Simulation summary

We ran r2SCAN+rVV10 on Se3Ti [P2_1/m] and found that its mean atomic volume is 21.8 Å3/atom.
We ran r2SCAN+rVV10 on CaS2Sn [P4/nmm] and found that its mean atomic volume is 23.7 Å3/atom.
We ran GGA-PBE on Rb2SnTe5 [I4/mcm] and found that its mean atomic volume is 39.1 Å3/atom.
We ran r²SCAN on Ba2LaO6V [Cmc2_1] and found that its mean atomic volume is 18.4 Å3/atom.
When Ga4V2Zn [P4/mbm] is calculated with r2SCAN+rVV10, the mean atomic volume is 14.8 Å3/atom.
When B2KNaO4 [R32] is calculated with GGA-PBEsol, the mean atomic volume is 12.7 Å3/atom.
When Cu2NaSe4Ta [P-42m] is calculated with r2SCAN+rVV10, the mean atomic volume is 27.8 Å3/atom.
We ran rev-vdW-DF2 on HfTe3 [Pmmn] and found that its mean atomic volume is 29.1 Å3/atom.
We ran HSE on Cu3Ga3S2Se4 [C222] and found that its mean atomic volume is 21.0 Å3/atom.
When TiNi2ZnAl4 [I4/mmm] is calculated with r²SCAN, the mean atomic volume is 13.5 Å3/atom.
When CuPb4Te5Tl [I-4] is calculated with r²SCAN, the mean atomic volume is 33.3 Å3/atom.
When AsInPd5 [P4/mmm] is calculated with r²SCAN, the mean atomic volume is 16.2 Å3/atom.
We ran r²SCAN on TiNb2Ge2 [Pmc21] and found that its mean atomic volume is 16.4 Å3/atom.
We ran optB86b-vdW on BeF7N [Cmc2_1] and found that its mean atomic volume is 12.4 Å3/atom.
When HLi4 [R-3m] is calculated with r²SCAN, the mean atomic volume is 15.2 Å3/atom.
We ran r2SCAN+rVV10 on BaCaO2 [R-3m] and found that its mean atomic volume is 17.1 Å3/atom.
When Ba2O7SrZr2 [I4/mmm] is calculated with r²SCAN, the mean atomic volume is 15.8 Å3/atom.
We ran r²SCAN on Na3O2PS2 [Pnma] and found that its mean atomic volume is 18.2 Å3/atom. When Na3O2PS2 (Pbca) is measured, the volume is 18.17 Å³/atom (diffraction).
We ran r2SCAN+rVV10 on ClS4Sb3 [C2/m] and found that its mean atomic volume is 23.2 Å3/atom.
When LuPt2Te6 [P-3m1] is calculated with rev-vdW-DF2, the mean atomic volume is 27.1 Å3/atom.
When Ta4C3 [R3m] is calculated with r²SCAN, the mean atomic volume is 12.3 Å3/atom.
When Co2AlSi [Fm-3m] is calculated with r²SCAN, the mean atomic volume is 10.8 Å3/atom.
When KCl3 [Pbca] is calculated with r2SCAN+rVV10, the mean atomic volume is 27.8 Å3/atom.
When NOBrF6 [P1] is calculated with r2SCAN+D4, the mean atomic volume is 14.8 Å3/atom.
We ran r2SCAN+rVV10 on As3In2K3 [Cmce] and found that its mean atomic volume is 30.8 Å3/atom. In experiments on it, the volume is 31.15 Å³/atom (diffraction).
We ran r²SCAN on AsLiSc [Pnma] (spin polarization neglected) and found that its mean atomic volume is 17.1 Å3/atom.
We ran r2SCAN+rVV10 on O4Ti2Tl [Immm] and found that its mean atomic volume is 14.3 Å3/atom.
When AgTl [Pm-3m] is calculated with r²SCAN, the mean atomic volume is 22.9 Å3/atom.
When AlCoCrS4 [P3m1] is calculated with r2SCAN+rVV10, the mean atomic volume is 18.6 Å3/atom.
When Ru2VGa [Cmcm] is calculated with r²SCAN, the mean atomic volume is 13.3 Å3/atom.
We ran r2SCAN+rVV10 on KAuTe [Cmcm] and found that its mean atomic volume is 33.7 Å3/atom. As measured, KAuTe (P63/mmc) has a volume of 30.36 Å³/atom (diffraction).
We ran r²SCAN on MgPdZn2 [Fm-3m] and found that its mean atomic volume is 14.9 Å3/atom.